Simulation summary

SevenNet-l3i5 (machine-learned potential) gives a neutral missing arsenic atom in VPd5As (P4/mmm, no. 123) (28-site supercell, all Δμ = 0 relative to the elemental phases) a defect formation energy of 2.32 eV.

optB86b-vdW+SOC gives the Ni3Fe (0001) surface (P6_3/mmc, no. 194) (thickness t = 4.0 Å) an electronic density of states near the Fermi level (within about 0.2 eV) of 1.150 states/eV per atom, a maximum local spin moment of 2.855 μB and a maximum absolute local orbital moment of 0.065 μB.

HSE06 gives a gallium substitutional on silicon in YMo2Si2C (P4/mmm, no. 123) (1 out of 16) an electronic density of states near the Fermi level (within about 0.4 eV) of 0.348 states/eV per atom.

r2SCAN predicts that the (11-20) surface of Fe2CoNi3 (P-3m1) (4.9 Å film) has a computed Eg of 0.00 eV.

PBEsol gives the FeCoNi2 (10-10) surface (P-3m1, no. 164) (thickness t = 6.4 Å) a total magnetic moment per atom of 1.44 μB/atom.

PBEsol predicts that the CsRbIn2O2 (010) surface (Cm, no. 8) (thickness t = 5.3 Å) (remark: doubtful: the cells may differ in a second way, such as a distortion that only some of them made, so their differences needn't come from the stated change) has a computed Eg of 0.56 eV.

r2SCAN gives the Ti2MoAu (110) surface (Fm-3m, no. 225) (thickness t = 4.5 Å) an average nearest-neighbour interatomic distance of 2.562 Å, a z_max − z_min of the slab's atomic positions of 2.372 Å and a closest atom–atom distance of 2.516 Å.

r2SCAN+D3(BJ) gives Ag substituting for As in beta-As2Te3 (R-3m) (1 in 14) an energy of substitution of 0.22 eV.

r2SCAN predicts that Sc substituting for Gd in GdLa3O (Cmmm) (1 in 6) has an energy of substitution of 0.02 eV.

r2SCAN gives Ti2NbNi3Cu3Al3 (Imm2, no. 44) a formation energy of -0.45 eV per atom.

HSE06 predicts that the Li2ZnSiS4 (100) surface (I-4, no. 82) (thickness t = 11.1 Å) has a computed minimum direct energy gap of 4.178 eV.

r2SCAN gives Mo2As3 (C2/m, no. 12) a formation energy of -0.31 eV per atom.

r2SCAN gives CuAl2-type Ta2Ni (I4/mcm) a unit cell dimension a of 6.189 Å, a unit-cell parameter c of 4.842 Å, a crystal density of 15.06 g/cm³, an average nearest-neighbour interatomic distance of 2.556 Å and a closest atom–atom distance of 2.421 Å. When it is measured, a = 6.216, c = 4.872 Å (diffraction).

r2SCAN gives Sc5Sb4Bi (Immm, no. 71) a unit cell dimension a of 4.175 Å, a lattice parameter b of 5.908 Å and a unit-cell parameter c of 20.90 Å.

LDA predicts that a zinc substitutional on rhodium in Ti2Rh (I4/mmm, no. 139) (1 out of 9) has an energy of substitution of 1.64 eV.

SevenNet-l3i5+D3(BJ) (machine-learned potential) predicts that the neutral oxygen interstitial in Sn3PtS4Se4 (Pm, no. 6) (24-site supercell, all Δμ = 0 relative to the elemental phases) has a defect formation energy of -1.07 eV.

HSE06 predicts that a molybdenum substitutional on tungsten in WPt3 (P6_3/mmc, no. 194) (1 out of 6) has an electronic density of states near the Fermi level (within about 0.4 eV) of 0.452 states/eV per atom.

PBEsol gives the Mg3S2Se (010) surface (Immm, no. 71) (thickness t = 10.6 Å) a surface formation energy of 0.45 J/m^2.

HSE06 predicts that a bismuth substitutional on selenium (6-fold site) in BaCu4Se3 (Cmcm, no. 63) (1 out of 12) has a computed highest occupied to lowest unoccupied eigenvalue gap of 0.000 eV.

HSE06 predicts that a neutral native nitrogen interstitial in ScInN2 (C2/c, no. 15) (32-site supercell, all Δμ = 0 relative to the elemental phases) (remark: doubtful: it includes the strain energy of another functional's geometry) has a defect formation energy of 3.86 eV.

rMS-RPBEl gives a two-dimensional crystal of PtVMoSe6 (Cm, no. 8) (1-layer) a computed Eg of 0.00 eV.

HSE06+D3 predicts that a two-dimensional crystal of GaSF (Pnnm, no. 58) (2L) has a cleaving energy of 0.31 J/m^2.

MACE-MPA-0 (machine-learned potential) predicts that CdHg2SeTe2 (Imm2, no. 44) (remark: without LO-TO splitting) has a highest optical phonon frequency at Γ of 149 cm⁻¹.

r2SCAN predicts that a neutral missing potassium atom (8-fold site) in K2P3 (Fddd, no. 70) (P-rich limit, 40-atom supercell) has a defect formation energy of 0.71 eV.